Task: estimate the r²SCAN result for 3R-copper aluminum oxide.
Answer: D_calc 5.14 g/cm³, energy above the lowest-energy combination of other phases -27 meV/atom and cohesive energy 5.58 eV atom⁻¹
Measurements on it find a density of 5.104 g/cm³ (rhombohedral, X-ray).

Q: What does r²SCAN+rVV10 give for Ba1 N2 O4 Sr1 W1 Zr1 in Cc?
A: The D_calc is 6.82 g/cm³, the energy above the lowest-energy combination of other phases is 110 meV/atom and the cohesive energy is 6.51 eV atom⁻¹.

Task: estimate the r²SCAN result for C3 Hf4 O6 Rb2 Zr2 in P21/c.
Answer: ΔHf -2.33 eV atom⁻¹

Task: estimate the r²SCAN result for ordered LiSr1.5Ca0.5YMg5N6 in P3m1.
Answer: calculated smallest direct gap 1.29 eV

Q: What does r²SCAN give for the (101) surface of Y11AgTa4O28 in P2?
A: The γ_surf is 0.98 J m-2.

Task: estimate the r²SCAN result for ruthenium monoboride in I41md.
Answer: bulk modulus 319 GPa
Measurements on RuB (P-6m2) find a bulk modulus of 261 GPa (powder).

Q: What does the study of adsorption in HSE06 (starting from r²SCAN's structures) give for the ordered Mg0.8Zn0.2O(150) surface in Immm?
A: The H adsorption energy (HSE06) is 1.37 eV.

Task: estimate the r²SCAN (on a learned potential's structures, which DFT didn't relax again where its forces were small, with any size correction from that potential's own relaxations) result for thallium niobate in R3m (ion: O, by: vacancy, directions: 3).
Answer: 3D O vacancy migration barrier 0.33 eV

Q: What does HSE give for Al1 As4 Ga1 Si1 Zn1 in P-421m?
A: The ΔHf is -0.40 eV atom⁻¹.

Q: What does r²SCAN give for C2 N1 Re1 Ta1 W1 in Pmm2 (spin-restricted)?
A: The D_calc is 15.72 g/cm³, the cohesive energy is 7.69 eV atom⁻¹ and the electronic density of states at the Fermi level N(EF) is 0.272 per eV per atom.

Task: estimate the r²SCAN result for the Co8 Cu3 Si8 Ti3 V5(140) surface in Pmm2 (spin-restricted) (remark: may be polar).
Answer: γ_surf 2.61 J m-2

Q: What does r²SCAN+rVV10 give for B1 C18 F15 O1 in P-1?
A: The shear modulus G is 5 GPa and the tensile modulus is 12 GPa.